compound & space group & system & theory & atomic volume [Å^3/atom] & measured \\
\hline
trigonal ordered ZnSe0.5S0.5 & P3m1 & - & Stillinger-Weber (force field) & 21.3 & - \\
Ta4AlC3 MAX phase & - & - & DFT-PBEsol & 12.6 & volume 12.64 Å³/atom (293 K, diffraction) \\
cubic ordered InSb0.25As0.75 & P-43m & - & PET-OMat-S+D3(BJ) (machine-learned potential) & 30.2 & - \\
orthorhombic SrCaTiSnO6 & Pmmm & external pressure of 10 GPa & rigid-ion Morse (force field) & 11.8 & - \\
B3 AlSb & - & +0.8% uniaxial strain parallel to [110] & DFT-PBE & 30.2 & unstrained AlSb (F-43m): volume 28.86 Å³/atom (diffraction) \\
trigonal ordered Sn0.75Ge0.25Se2 & P-3m1 & - & MACE-MPA-0+D3(BJ) (machine-learned potential) & 24.8 & - \\
tetragonal ScPb2SbO6 & P4/mmm & (100) biaxial strain, ε = +2.4% & DFT-r2SCAN & 13.8 & - \\
WTiGe2 & Pmm2 & - & DFT-PBEsol & 15.4 & - \\
orthorhombic Zn3CTe & Pmmm & - & DFT (LDA) & 16.4 & - \\
hexagonal YMn3Ta3Ge6 & P6mm & - & PET-OMat-S (machine-learned potential) & 16.8 & - \\
trigonal ordered Ga0.5Al0.5P & P3m1 & ordering with P3m1 symmetry, 12% of pairs unlike & PET-OMat-S (machine-learned potential) & 20.9 & - \\
rhombohedral Hf3Au4 & R-3 & - & SevenNet-0 (machine-learned potential) & 19.4 & - \\
FePt2Ni9 & P4/mmm & -2% uniaxial strain along [001] & PET-OMat-S (machine-learned potential) & 11.7 & - \\
rhombohedral CuFeC2O6 & R-3 & (0001) biaxial strain, ε = -2.25% & CHGNet 0.3.0 (machine-learned potential) & 9.7 & - \\
orthorhombic Sc3Co2Ge3 & Cmcm & (001) biaxial strain, ε = -2% & MACE-MPA-0 (machine-learned potential) & 16.0 & unstrained Sc3Co2Ge3 (Cmcm): volume 16.76 Å³/atom (diffraction) \\
cubic CaF2 & Fm-3m & (001) biaxial strain, ε = +1.2% & rev-vdW-DF2 & 14.0 & unstrained CaF2 (Fm-3m): volume 13.58 Å³/atom (diffraction) \\
Si3Ge3N8 & R3 & +1.5% uniaxial strain along [0001] & DFT-PBEsol & 10.6 & - \\
Co2SiGe & Pmc21 & - & DFT-PBEsol & 12.1 & - \\
trigonal GaAl2As2P & P3m1 & - & DFT (LDA) & 21.5 & - \\
tetragonal K2SrH2Br2 & P4/mmm & external pressure of 2 GPa & r2SCAN+D3(BJ) & 27.9 & - \\
rock-salt AlP & - & - & DFT-PBEsol & 16.0 & - \\
rhombohedral MoAsBr & R3m & external pressure of 1 GPa & PBE+D3(BJ) & 19.4 & - \\
Cu6AlGe & Pmm2 & - & DFT-PBEsol & 12.1 & - \\
orthorhombic PtCo2Si6 & Immm & - & DFT-PBEsol & 13.6 & - \\
fluorite-type PtAl2 & - & (001) biaxial strain, ε = -1% & PET-OMAD-S (machine-learned potential) & 16.9 & unstrained PtAl2 (Fm-3m): volume 17.20 Å³/atom (diffraction) \\
rhombohedral Ta2MoCo9 & R-3m & -0.8% uniaxial strain parallel to [0001] & DFT-PBEsol & 11.3 & - \\
PdNi3Si2 & P-3m1 & at 1.5 GPa & MACE-MPA-0 (machine-learned potential) & 11.7 & - \\
monoclinic SbSI & P21/m & - & PBE+D3(BJ) & 31.6 & SbSI (Pnma): volume 29.73 Å³/atom (diffraction) \\
NbSiC2 & P63mc & - & DFT (LDA) & 12.1 & - \\
orthorhombic VTiSi2 & Cmmm & +1.5% uniaxial strain parallel to [001] & DFT-PBEsol & 13.4 & - \\
monoclinic RhBi2 & - & - & DFT-r2SCAN & 24.8 & volume 24.14 Å³/atom (diffraction) \\
trigonal AgCu2Al & P3m1 & - & EAM (force field) & 14.6 & - \\